r²SCAN run on IrO6SrTe (space group P312) finished: B_0 = 105 GPa
r2SCAN+rVV10 run on Y2Ni2In (space group Cmmm) finished: B_0 = 87 GPa
r2SCAN+U run on CuF11NaZr2 (space group P-1) finished: B_0 = 39 GPa
r²SCAN run on Ni2Pt3Sr (space group P6/mmm) finished: B_0 = 154 GPa
r²SCAN run on perovskite ErNiO3 (space group Pnma) finished: B_0 = 208 GPa
r²SCAN run on Be4MoOs (space group F-43m) finished: B_0 = 232 GPa
r²SCAN run on VFe6Ge (space group P4/mmm) finished: B_0 = 137 GPa
r²SCAN run on AlCo4Fe (space group C2/m) finished: B_0 = 180 GPa
PBEsol run on Cu4Si (space group I4/m) finished: B_0 = 169 GPa
r²SCAN run on Cu4SeTe3 (space group Pmn21) finished: B_0 = 63 GPa
r2SCAN+rVV10 run on AsBi3Ga4 (space group I-42m) finished: B_0 = 50 GPa
r2SCAN+rVV10 run on Sr2PbO4-type Cd2O4Sn finished: B_0 = 161 GPa
r²SCAN run on monoclinic Li2O3Sn finished: B_0 = 99 GPa
r²SCAN run on TaFe2B2 (space group P4/mbm) finished: B_0 = 227 GPa
r2SCAN+U run on Y7Cu16IrO32 (space group C2) finished: B_0 = 166 GPa
r²SCAN run on IrPr2Si2 (space group C2/m) finished: B_0 = 89 GPa
r2SCAN+rVV10 run on AgCdInSe3 (space group I-42d) finished: B_0 = 54 GPa
r2SCAN+U+rVV10 run on Sc2V2O7 (space group C2/m) finished: B_0 = 153 GPa
r2SCAN+rVV10 run on Cl4I2K2Te (space group I4/m) finished: B_0 = 14 GPa
r²SCAN run on DyMg2In3 (space group Cmmm) finished: B_0 = 56 GPa
r2SCAN+rVV10 run on CaC2-type C2La finished: B_0 = 100 GPa [expt.: bulk modulus = 76.3 GPa (tetragonal CaC2-type, 300 K, synchrotron powder XRD in diamond anvil cell)]
r²SCAN run on Ca3Mg2Ni13 (space group R-3m) finished: B_0 = 121 GPa
r²SCAN run on SiZnZr4 (space group P4/mcc) finished: B_0 = 116 GPa
r²SCAN run on O28Ta8WZn7 (space group P1) finished: B_0 = 132 GPa